DFT results

Calculations on C15 ZrFe2 with DFT-PBEsol yield a magnetization M of 1.0 μ_B/atom. Measurements on it find a saturation moment per atom of 1.07 μB (C15).
With BEEF-vdW, we obtain for W5MoN6 (P3m1, trigonal) a calculated E_g of 0.0 eV.
With WC, we obtain for Cs2MnF2Br4 (I4/mmm, tetragonal) (remark: doubtful) a direction-averaged hole mass m_h (harmonic mean) of 0.997 m_0.
Calculations on CsRbPdH4 (I-4m2, tetragonal) with DFT-PBEsol yield a volume per atom of 22 Å³ per atom.
With LAK, we obtain for LaTiPt2Ge2 (P-3m1) (on the lattice of LaTiNi2Ge2) a near-Fermi-level density of states (DOS, window half-width ≈ 0.2 eV) of 0.520 states/eV per atom.
With DFT-r2SCAN, we obtain for MnIrPt6 (I4/mmm, tetragonal) (+2.4% biaxial strain in the (001) plane, other dimensions held) a near-Fermi-level density of states (DOS, window half-width ≈ 0.4 eV) of 1.039 states/eV per atom, a largest single-site spin moment (m_max) of 4.340 Bohr magnetons and a mean in-plane stress (negative in compression) of 11.86 GPa.
Calculations on LaZrNbO6 (P-31c) (on the lattice of LaTiNbO6) with SevenNet-l3i5 (machine-learned potential) yield a B_0 of 171 GPa.
Calculations on FeBr3 (R-3, rhombohedral) with r2SCAN+rVV10+SOC yield a magnetization M of 0.0 μ_B/atom.
Calculations on Sr2IrO4 (P4/mmm, tetragonal) with DFT-PBEsol (remark: doubtful: the gap is so narrow that the bands may be inverted) yield a m_e* of 7.96 m_0.
Calculations on In4Al3N4Sb3 (R3m, rhombohedral) with DFT-r2SCAN yield a near-Fermi-level density of states (DOS, window half-width ≈ 0.4 eV) of 0.194 states/eV per atom.
With PET-MAD-S 1.6+D3(BJ) (machine-learned potential), we obtain for beta-InSe (-2% uniaxial strain along [0001]) a min. optical phonon freq. at Γ (imag. as negative) of 20.21 cm⁻¹.
Calculations on Mg2HgZnSeTe3 (Pmm2, orthorhombic) with DFT-PBEsol yield a volume per atom of 31 Å³ per atom.
Calculations on MgB2GeO6 (R-3, rhombohedral) (at 2 GPa) with DFT-r2SCAN yield a median ħω of optical transitions of 12.92 eV.
Calculations on ordered Sr0.2Ca0.8Ag (P4/mmm, tetragonal) with BLYP yield a near-Fermi-level density of states (DOS, window half-width ≈ 0.2 eV) of 0.738 states/eV per atom.
Calculations on K2Ga2As3 (P2_1/c, monoclinic) (+2.25% uniaxial strain along [100], other dimensions held) with GAM yield a m_e* of 0.16 m_0.
Calculations on trigonal Se (P3_121, trigonal) (+3% uniaxial strain along [11-20]) with vdW-DF2 (remark: without LO-TO splitting) yield a highest optical phonon frequency at Γ of 192 cm⁻¹. In experiments on unstrained Se (chain-structured selenium, P3121), the highest zone-centre phonon is 236 cm⁻¹ (powder, Raman spectroscopy).